Simulation summary

| Crystal | Symmetry | Theory | Volume [Å³ per atom] | measured |
|---|---|---|---|---|
| FeRhPtCu | F-43m | DFT-r2SCAN | 13.3 | - |
| CuWO4 | P21/c | DFT-r2SCAN | 11.0 | CuWO4 (P-1): volume 11.02 Å³/atom (diffraction) |
| manganese(II) niobate | C2/m | r2SCAN+U | 12.7 | MnNb2O6 (Pbcn): volume 11.73 Å³/atom (diffraction) |
| AlOsFeNb | F-43m | DFT-r2SCAN | 13.9 | - |
| Co2Nb4N | Fd-3m | DFT-r2SCAN | 13.9 | - |
| Au4Mg7Ca3 | C2/m | DFT-r2SCAN | 22.8 | - |
| CsFe2PuCl8 | C2 | r2SCAN+U+rVV10 | 30.3 | - |
| FeHBr4 | Cc | r2SCAN+U+rVV10 | 28.8 | - |
| Rb2Li2SnO4 | C2/m | DFT-r2SCAN | 13.6 | - |
| CsErCdTe3 | Cmcm | r2SCAN+rVV10 | 36.4 | volume 36.59 Å³/atom (293 K, diffraction) |
| BiK4H | Cmcm | r2SCAN+rVV10 | 34.4 | - |
| Bi2CuSr | I4/mmm | r2SCAN+rVV10 | 27.6 | - |
| RhCrV2 | P4/mmm | DFT-r2SCAN | 13.5 | - |
| SnInTbCl6 | P312 | r2SCAN+rVV10 | 31.8 | - |
| CsPuCl14 | C2 | r2SCAN+rVV10 | 30.2 | - |
| Pu2PaK3Te6 | C2/m | r2SCAN+rVV10 | 36.6 | - |
| Ir2ZnSi | Fm-3m | DFT-r2SCAN | 13.1 | - |
| InFe2Hf2 | Cmmm | DFT-r2SCAN | 17.7 | - |
| InPdEu | P-62m | DFT-r2SCAN | 23.6 | InPdEu (Pnma): volume 23.71 Å³/atom (diffraction) |
| Fe4CeAs12 | Im-3 | DFT-r2SCAN | 16.6 | - |
| AgTlCsI3 | P21/m | r2SCAN+rVV10 | 42.7 | - |
| IrCs2O2Cl4 | I4/mmm | r2SCAN+rVV10 | 27.0 | - |
| Mn4O7F | P21 | r2SCAN+U | 9.6 | - |
| Ag2ZrBr6 | R-3 | r2SCAN+rVV10 | 28.3 | - |
| Ru5Mn24 | C2 | DFT-r2SCAN | 13.7 | - |
| C4H10N14O3 | P-1 | r2SCAN+rVV10 | 8.9 | volume 9.37 Å³/atom (236 K, diffraction) |
| AuSb4Te7 | P-3m1 | r2SCAN+rVV10 | 31.0 | - |
| PtIn4Ga | I41/amd | DFT-r2SCAN | 23.0 | - |
| InY3N | P63/mmc | DFT-r2SCAN | 23.0 | - |
| IrFeMnGe | Pmn21 | DFT-r2SCAN | 13.3 | - |
| ZnCoSc4 | F-43m | DFT-r2SCAN | 19.4 | - |
| LaRuP2 | P21/m | DFT-r2SCAN | 20.1 | - |